Calculated properties

[DFT (LDA)] TiNbMo2 (space group C2/m): lowest zone-centre optic mode frequency (negative when imaginary) = 174.2 cm^-1
[DFT (PBE)] frankdicksonite (barium difluoride): lowest zone-centre optic mode frequency (negative when imaginary) = 170.1 cm^-1, average high-frequency dielectric constant = 2.317, polarization-averaged long-wavelength refractive index = 1.522, birefringence n∥ − n⊥ relative to the optic axis = 0.000 [observed: electronic permittivity 2.12 (295 K, infrared reflectivity), refractive index 1.49 (at 325 nm)]
[rigid-ion Morse (force field)] Ba3SnTi2O9 (space group P4/mmm): lowest zone-centre optic mode frequency (negative when imaginary) = 95.94 cm^-1
[PET-OMat-S (machine-learned potential)] Mn4InAlB4 (space group Cmmm) (remark: doubtful: it relaxed to a cell whose proportions differ from the given one's by over 8%): lowest zone-centre optic mode frequency (negative when imaginary) = 114.4 cm^-1
[DFT (LDA)] AgBiF4 (space group R-3m), on the lattice of NaBiF4: lowest zone-centre optic mode frequency (negative when imaginary) = 39.24 cm^-1, average high-frequency dielectric constant = 3.613, polarization-averaged long-wavelength refractive index = 1.901, birefringence n∥ − n⊥ relative to the optic axis = 0.076
[PET-MAD-S 1.6 (machine-learned potential)] RbAgI2 (space group P-3m1), at 4 GPa: lowest zone-centre optic mode frequency (negative when imaginary) = 70.01 cm^-1
[PBE+D3(BJ)] rhombohedral indium(II) selenide: lowest zone-centre optic mode frequency (negative when imaginary) = 38.56 cm^-1
[DFT (PBEsol)] GaAl2P3 (space group P3m1): lowest zone-centre optic mode frequency (negative when imaginary) = 79.93 cm^-1
[MACE-MPA-0 (machine-learned potential)] ZrSiN2O (space group Cc), on the lattice of GeSiN2O: lowest zone-centre optic mode frequency (negative when imaginary) = 134.3 cm^-1
[DFT (PBE)] carbon (space group R-3): lowest zone-centre optic mode frequency (negative when imaginary) = 710.3 cm^-1, average high-frequency dielectric constant = 7.250, polarization-averaged long-wavelength refractive index = 2.693, birefringence n∥ − n⊥ relative to the optic axis = -0.050 [observed: C (diamond, Fd-3m): refractive index 2.42 (visible light); C (graphite, P63/mmc): size of the birefringence 0.5 (single crystal); C (phase not stated): electronic permittivity 5.7 (298 K)]
[PET-OMAD-S (machine-learned potential)] Mg5S3Se2 (space group I-4m2): lowest zone-centre optic mode frequency (negative when imaginary) = 50.97 cm^-1
[DFT (PBE)] Ni3Sb (space group Pm-3m): lowest zone-centre optic mode frequency (negative when imaginary) = 140.1 cm^-1